DFT results

Crystal  Space group  Case  Functional  Remark  Calculated smallest direct gap [eV]  lab value
NaLiS2  P63/mmc, no. 194  +1.6% [1-100] uniaxial strain  PBE0@PBE  -  2.700  -
beta-InSe  P63/mmc, no. 194  pressure: 1 GPa  HSE  -  1.088  InSe (P63/mmc): band gap = 1.34 eV (as the energy of the lowest free exciton, at 17 K, by optical absorption, on a single crystal)
ZrSe2  P42/nmc, no. 137  -  GGA-PBEsol  -  0.451  ZrSe2 (P-3m1): smallest direct gap = 1.61 eV
MgSnO3  R32, no. 155  -  HSE06@PBE  -  3.862  -
Hg2STe  P3m1  +2% uniaxial strain along [0001]  PBE0  doubtful: the run may have ended in a false, metastable or unconverged electronic or spin state  0.501  -
Ge3Si3N8  R3, no. 146  -  PBE0@PBE  -  5.416  -
LaYGa2O6  R32, no. 155  pressure: 15 GPa  DFT-LDA  -  4.210  -
TiS2  -  sheet  HSE  -  1.207  -
Pb3SnTe4  P4/mmm, no. 123  -  GGA-PBE  -  0.431  -
Hf4SSe7  P3m1  -1% biaxial strain in the (0001) plane  HSE06@PBE  -  2.132  -
Zr2GeSiO8  I-4  -  PBE0@PBE  -  7.125  -
low cristobalite (SiO2)  -  +2% [110] uniaxial strain  HSE06@PBE  -  7.271  unstrained SiO2 (P42/mnm): optical gap = 8.75 eV (single crystal, 290 K, optical absorption threshold)
K4Au6S5  P31m, no. 157  -  PW91  -  2.405  -
WSe3  P4/mbm, no. 127  biaxial ε∥ = +1.5%, (001) plane  HSE06@PBE  -  1.242  -
cubic perovskite YAlO3  Pm-3m, no. 221  pressure: 20 GPa  GW (G0W0@PBE)  -  5.460  -
GaAl2N3  Cm  -  PBE0+D4  -  5.212  GaAl2N3 (alloy, P63mc): band gap = 4.87 eV (film, optical transmittance and reflectance)
SnO  Pmn21, no. 31  +2% [001] uniaxial strain  LDA (VWN)  -  1.882  unstrained SnO (P4/nmm): smallest direct gap = 2.5 eV
gamma-CuBr  F-43m, no. 216  -  GW (G0W0@PBE)  -  0.962  band gap = 3.08 eV (direct)
m-ZrO2  -  +2% [001] uniaxial strain  DFT-LDA  -  3.638  unstrained ZrO2 (monoclinic, P21/c): smallest direct gap = 5.3 eV (electron energy loss spectroscopy)
Sc4GaN5  C2/m, no. 12  +2% biaxial strain in (100), no Poisson relaxation  GGA-PBE  -  1.314  -
LaYSc2O6  P4/mmm, no. 123  -  WC  -  2.554  -
anticotunnite Rb2S  -  -  GGA-PBEsol  -  2.044  -
Pb2ZrTiO6  Pmm2  +1% uniaxial strain along [001]  GGA-PBE  -  2.388  -
KLaZr2O6  I-42m, no. 121  biaxial ε∥ = +4.5%, (100) plane  PBE0@PBE  -  6.186  -
villiaumite (NaF)  -  +1% [110] uniaxial strain  GW (G0W0@PBE)  -  10.32  unstrained NaF (Fm-3m): optical gap = 10.6 eV (lowest absorption peak)
rock salt PbTe  -  -  HSE  -  1.065  smallest direct gap = 0.32 eV (rocksalt, 300 K, direct)
Na6Te2O8FCl  Fm-3m, no. 225  -  HSE  -  4.785  -
Ga4TeSeS2  P3m1  -  HSE06@PBE  -  0.942  -
Sc5InAlN7  Cm  -  revPBE  -  1.153  -
TlI-type TlCl  Cmcm, no. 63  -  DFT-LDA  -  2.067  TlCl (CsCl structure, Pm-3m): smallest direct gap = 3.41 eV (4.2 K, X6+ to X6-)
zinc-blende GaAs  F-43m  -  PBE0  -  1.447  band gap = 1.42 eV (sphalerite, 298 K)
rutile (TiO2)  -  biaxial ε∥ = +0.5%, (001) plane  GW (G0W0@PBE)  -  3.256  unstrained TiO2 (rutile, P42/mnm): smallest direct gap = 3.2 eV